Computed values

MgB2N2 (R-3m), temperature: 300, grain: 20 | HSE06 | maximum directional lattice thermal conductivity κ_lat at room temperature (BTE with HSE06 force constants): 84.89 W/m-K | average isotopically pure lattice thermal conductivity at room temperature (BTE, HSE06): 89.47 W/m-K | fraction of the scattering of heat-carrying phonons arising from four-phonon (4ph) processes in an HSE06 Boltzmann transport calculation at room temperature: 2.2 % | phonon mean free path at 50% cumulative lattice thermal conductivity at room temperature (BTE, HSE06): 50.6 nm | lattice contribution to the a-axis thermal conductivity at room temperature (HSE06 + BTE): 84.89 W/m-K | b-axis lattice thermal conductivity at room temperature (HSE06, phonon BTE): 84.89 W/m-K
LiAuSb (F-43m), (331) surface | r²SCAN | surface energy γ: 0.3 J/m^2
SrNd2Te4 (P2/m), (10-1) surface | r2SCAN+rVV10 | surface energy γ: 0.5 J/m^2
LiInS2 (I41/amd) | r²SCAN | V/N: 19 A^3/atom; vs lab value: LiInS2 (Pna21): volume = 22.43 Å³/atom (diffraction)
Ba2MoO4 (I4/mmm, no. 139) | r²SCAN | incompressibility: 125 GPa
zinc-blende GaSb | HSE06 | computed smallest direct band-gap energy Eg,dir: 0.86 eV; vs lab value: band gap = 0.7 eV (ZnS type, 298 K)
Lu4Zr3O12 (P-1, no. 2) | HSE06 | computed smallest direct band-gap energy Eg,dir: 5.97 eV | computed E_gap with SO coupling: 5.83 eV
Ti2NbAg4Au2In (P4/mmm, no. 123) | r²SCAN | V/N: 18 A^3/atom
YHfTaB6 (P6mm, no. 183) | r²SCAN | net spin moment: 0.0 μB/atom
TiSnF6 (P1, no. 1) | r²SCAN | maximum thickness-extensional electromechanical coupling k_t²: 23.6 % | highest longitudinal piezoelectric charge constant: 54.7 pC/N | maximum longitudinal piezoelectric constant e33: 1.23 C m⁻² | maximum effective transverse piezoelectric coefficient e31,f: 0.79 C m⁻² | maximum piezoelectric voltage constant g33: 275.8 mV m/N | largest ratio of the squared effective piezoelectric coefficient e31,f to the absolute permittivity: 2.5 GPa
BaSrSi (Pnma) | r²SCAN | G-modulus: 17 GPa | Young's modulus: 42 GPa
ordered Ba0.5Sr0.5ZrSe0.5S2.5 (Pmc2_1, no. 26) | r2SCANh, of the electrons alone, at long wavelengths | optical anisotropy Δn: 0.081 | refraction index: 2.774
AlRe3O12 (R3m, no. 160) | r2SCANh | formation enthalpy: -1.9 eV per atom
Mg3PN (Pm-3m), (110) surface | r²SCAN | ionization potential: 3.2 eV
KAu2Zn2 (I4/mmm, no. 139) | r²SCAN | mass density: 8.55 g/cm^3 | cohesive energy of the solid: 2.37 eV per atom | electronic density of states at the Fermi level N(EF): 0.35 per eV per atom
ordered Ba0.5Sr1.5ScGaO5 (P-62c, no. 190) | r²SCAN | mass density: 4.67 g/cm^3 | signed distance to the hull of all other phases (positive above): 38 meV/atom | cohesive energy of the solid: 5.78 eV per atom
Mg3B2O2 (R-3m, no. 166) | rev-vdW-DF2 | formation enthalpy: -1.7 eV per atom
TaO2 (Pca21) | r²SCAN (remark: the magnetic order is undecided) | largest site-resolved magnetic moment: 0.33 μB | volume magnetization μ0M: 0.00 T | modulus of the electron spin polarization P(EF): 0.00 %
Zr8Tc (C2/m, no. 12) | r²SCAN | net spin moment: 0.0 μB/atom
YCu3O3 (Im-3) | r2SCAN+U | V/N: 13 A^3/atom
Ag2SiO3 (Pca2_1, no. 29), temperature: 300 | Boltzmann equation in r2SCAN+rVV10 | r2SCAN+vdW average phonon linewidth-to-frequency ratio at room temperature: 10.3 %
Be3SeS2 (Cc, no. 9) | r²SCAN | max. principal κL (300 K, BTE, r2SCAN): 56.94 W/m-K
BiGeSbO6 (P312) | vdW-DF-cx | formation enthalpy: -1.6 eV per atom
Na2BiAsS4 (P1, no. 1) | DD-r2SCANH with spin-orbit coupling | computed band-gap energy: 1.2 eV
AlVO4 (Cmcm) | r²SCAN | mass density: 3.65 g/cm^3 | signed distance to the hull of all other phases (positive above): 21 meV/atom | cohesive energy of the solid: 6.11 eV per atom
OsGe2 (C2/m, no. 12), (2 0 -1) slab | r²SCAN | surface energy γ: 1.2 J/m^2
Ag3Cu5O4 (C2/m, no. 12) | r2SCAN+U | formation enthalpy: -0.5 eV per atom
ordered Ga0.25Al0.75P (P-43m, no. 215) | HSE06 | computed band-gap energy: 2.3 eV
W2FeB2 (Immm, no. 71) | r2SCAN, with independent particles | extinction coefficient κ of the film at a wavelength of 193 nm: 2.35 | n_film(193 nm): 2.11 | film thickness required to reach an optical density of 3 at 193 nm: 45 nm
Pt2B (P4_2/mnm, no. 136), (3 1 0) slab | r²SCAN | electron work function: 5.3 eV
ordered Ga0.2Al0.8Sb (Imm2, no. 44), (1 0 0) slab | r2SCAN+rVV10 | surface energy γ: 0.8 J/m^2
CsRbZrTe3 (P21/c) | r²SCAN | V/N: 44 A^3/atom